{"compound": "(0001)-oriented Rh3Mg2Sb surface", "space_group": "R-3m", "method": "DFT (PBEsol)", "work function Φ [eV]": 4.11}
{"compound": "Ag3Hg", "space_group": "Pm-3m", "system": "(111) surface", "method": "r2SCAN meta-GGA", "work function Φ [eV]": 4.43}
{"compound": "Zr3CuAu5", "space_group": "I4mm", "system": "(110) surface", "method": "r2SCAN meta-GGA", "work function Φ [eV]": 4.35}
{"compound": "(2 1 0)-oriented GeIrTe surface", "space_group": "P213", "method": "r²SCAN+rVV10", "work function Φ [eV]": 4.62}
{"compound": "(2 1 0)-oriented ZnCa3O surface", "space_group": "Pm-3m", "method": "r2SCAN meta-GGA", "work function Φ [eV]": 2.85}
{"compound": "(1 1 1)-oriented ZnNiErSi2 surface", "space_group": "P4/nmm", "system": "NM calculation", "method": "r2SCAN meta-GGA", "work function Φ [eV]": 4.41}
{"compound": "TiGe2 (titanium digermanide)", "space_group": "P6222", "system": "(10-11) slab", "method": "r2SCAN meta-GGA", "work function Φ [eV]": 4.53}
{"compound": "Zr", "space_group": "R-3m", "system": "(0001) surface", "method": "r²SCAN+D4", "work function Φ [eV]": 4.31, "observed": "Zr (P63/mmc): work function 4.05 eV (photoelectric measurement)"}
{"compound": "(0 0 1)-oriented Ti2Te surface", "space_group": "P4/nmm", "method": "r²SCAN+D4", "work function Φ [eV]": 4.16}
{"compound": "(1 1 4)-oriented Al4PtPd3 surface", "space_group": "I4/mmm", "method": "r2SCAN meta-GGA", "work function Φ [eV]": 4.84}
{"compound": "(1 1 1)-oriented Nb3SiO6F6 surface", "space_group": "Im-3m", "method": "r2SCAN meta-GGA", "work function Φ [eV]": 6.04}
{"compound": "ZnSiAs2 (zinc silicon arsenide)", "space_group": "R3m", "system": "(11-20) slab", "method": "r²SCAN+rVV10", "work function Φ [eV]": 4.88}
{"compound": "(0 0 1)-oriented NiNb2 surface", "space_group": "I4/mcm", "system": "NM calculation", "method": "r2SCAN meta-GGA", "work function Φ [eV]": 4.24}
{"compound": "Zn2PdAuO4", "space_group": "P2/m", "system": "(20-1) surface", "method": "r2SCAN meta-GGA", "work function Φ [eV]": 5.26}
{"compound": "(12-38)-oriented Re2WTi surface", "space_group": "R-3m", "method": "r2SCAN meta-GGA", "work function Φ [eV]": 4.14}
{"compound": "(1 1 0)-oriented Cu4MnY surface", "space_group": "F-43m", "method": "r2SCAN meta-GGA", "work function Φ [eV]": 3.88}